Formula  Space group  System  Method  Remark  Result  measured
PbLi2Sn  Fm-3m  -  r2SCAN+D3(BJ)  doubtful: it includes the strain energy of another functional's geometry  formation enthalpy -0.34 eV/atom  -
hcp Cd  P63/mmc  (10-10) surface, 12.7 Å film  DFT-PBEsol  -  DOS within ~0.4 eV of EF 0.311 states/eV per atom  -
α-GeSe  -  2D sheet, 2 layers  DFT (LDA)  -  EA 3.85 eV  GeSe (Pnma): electron affinity 4.27 eV (ionisation energy less the band gap)
trigonal ZrAlN₂  P3̄m1  substitutional C impurity at the N site (C_N), 5.56% C  DFT-PBE  -  a-axis lattice constant 3.032 Å; c 5.381 Å; mean dopant–neighbour distance over the 6 closest atoms 2.207 Å; relative variation of the volume per atom 0.847 %  -
NiAs-type SnCu  P63/mmc  (10-10) surface, 7.1 Å film  DFT-PBEsol  -  electron work function 4.24 eV  -
orthorhombic PtPdGeSi  Pmc2₁  neutral missing Pt atom (v_Pt), 32-atom cell, from the pure elements  DFT-PBE  -  defect formation enthalpy ΔHf 1.39 eV  -
cubic KH(110) slab  Fm3̄m  11.9 Å film  DFT-HSE06  -  EA 0.84 eV  -
2H-MoSe₂  -  neutral H in an interstitial position (Hᵢ), 24-atom cell, Se-rich  r2SCAN+rVV10  doubtful: it includes the strain energy of another functional's geometry  defect formation enthalpy ΔHf 1.23 eV  -
BeNi  -  (110)-oriented film, about 11 Å thick, with Ga for the outermost Be  DFT-PBEsol  -  mean nearest-neighbor separation 2.236 Å; out-of-plane distance between the outermost atoms 10.28 Å; first-neighbor distance from a substitutional site to the film's host atoms 2.325 Å  -
monoclinic Sc₃Ga₂AlN₆  Cm  neutral missing Ga atom (v_Ga) (site 1 of 2), 36-atom cell, from the pure elements  DFT-PBE  -  defect formation enthalpy ΔHf 6.86 eV  -
LaAlO3  I4/mcm  (100) surface, 8.1 Å film  DFT (LDA)  -  EA 2.81 eV  -
B₂CTe  -  2D sheet  DFT-HSE06  doubtful: this k-mesh is coarse for a metal  electron work function 2.72 eV  -
rhombohedral Sc₂AlGaO₆  R3  -  DFT-PBE  -  calculated electronic band gap 4.84 eV  -
trigonal MgZnO₂  P3m1  -  DFT-PBEsol  -  cell volume per atom 11.9 Å³/atom  -
monoclinic Y₂Sc₃InN₆  C2/m  neutral missing Sc atom (v_Sc) (site 1 of 2), 24-atom cell  DFT-r2SCAN  -  total spin magnetic moment of the cell 2.982 μB; max. atomic spin moment ms 0.325 μB  -
MoPt  Pmma  (001) surface, 19.7 Å film  PBE+rVV10L  -  DOS within ~0.2 eV of EF 0.798 states/eV per atom  -
trigonal Sn₄S₅Se₃  P3m1  2D sheet, 1 layer  PBE+D3(BJ)  doubtful  ionization potential (IP) 6.12 eV  -
tetragonal LaPd₂Si₂  I4/mmm  under +1.5% of biaxial strain in the (001) plane  DFT-PBE  -  a-axis lattice constant 4.369 Å; c 9.841 Å  unstrained LaPd2Si2 (ThCr2Si2-type tetragonal, I4/mmm): a = 4.284, c = 9.862 Å (powder X-ray diffraction)
TiPtSi2  Pmn21  (100) surface, 5.3 Å film  DFT-PBEsol  -  mean nearest-neighbor separation 2.467 Å; geometric slab thickness excluding atomic radii 3.836 Å; closest atom–atom distance 2.385 Å  -
Na2Te  Fm-3m  neutral Na vacancy, 24-atom cell, Te-rich  MACE-MPA-0 (machine-learned potential)  -  defect formation enthalpy ΔHf 0.19 eV  -
monoclinic GeCSi₆  Pm  -  DFT-PBEsol  -  DOS within ~0.4 eV of EF 0.103 states/eV per atom; energy relative to the composition-weighted average of GeSi₃ and CSi₃ in their R3m forms 50.90 meV per atom  -
trigonal ZnGeN₂  P3m1  -  DFT-PBE  -  cell volume per atom 12.0 Å³/atom  ZnGeN2 (Pna21): volume 11.40 Å³/atom (diffraction)
tetragonal CuZr₂(001) slab  I4/mmm  16.6 Å film  SevenNet-0 (machine-learned potential)  -  γ_surf 1.79 J m⁻²  -
rhombohedral Ga₃AlP₂As₂(112̄0) slab  R3m  5.9 Å film  DFT (LDA)  -  EA 5.14 eV  -
cubic Mo₂CoAl  F4̄3m  neutral missing Mo atom (v_Mo) (next to 4 Co and 4 Mo), 32-atom cell, from the pure elements  PET-OMAD-S (machine-learned potential)  -  defect formation enthalpy ΔHf 1.90 eV  -
tetragonal PtAl₄(110) slab  I4/m  8.8 Å film  DFT-PBEsol  -  DOS within ~0.2 eV of EF 0.394 states/eV per atom  -
Ag  R-3m  (0001) surface, 7.3 Å film  DFT-r2SCAN  doubtful: it includes the strain energy of another functional's geometry  γ_surf 0.94 J m⁻²  Ag (Fm-3m): mean surface energy 1.14 J/m² (crystal-vapour)
rhombohedral Pd₄Se₅S₃  R3  -  optB86b-vdW  -  calculated electronic band gap 0.00 eV  -
PbCl2-type BaCl₂  -  -  r2SCAN+rVV10  -  calculated electronic band gap 5.45 eV  -
tetragonal NiAl₂  I4/mmm  -  DFT-PBE  -  DOS within ~0.4 eV of EF 0.277 states/eV per atom  -
ZrNiSn half-Heusler(110) slab  -  6.4 Å film  DFT (LDA)  -  electron work function 4.39 eV  -
trigonal Ge₃Si(112̄0) slab  P3m1  9.9 Å film, hydrogen-capped  DFT-PBEsol  -  ionization potential (IP) 4.51 eV  -